First-principles data

tetravanadium heptoxide (V₄O₇) (P2₁/c, monoclinic); r2SCAN+U (remark: the magnetic order is undecided); largest atomic magnetic moment 1.50 μB; μ_0M_s 0.00 T; magnitude of the spin polarisation of the Fermi-level density of states 0.0 %; energy advantage of parallel spin alignment over the best alternative arrangement -1 meV per magnetic atom
In₂SSe₂ (R3̄m, rhombohedral); a fit to the RPA's screening (on r2SCAN's bands); reciprocal screening length 1.23 Å⁻¹
magnesium tetraboride (MgB₄) (Pnma, orthorhombic); r2SCAN+rVV10; cell volume per atom 9 Å^3/atom [experiment: volume = 9.04 Å³/atom (diffraction)]
AlBO₄Sr (P6₃, hexagonal); HSE06; formation energy from the elements -3.0 eV/atom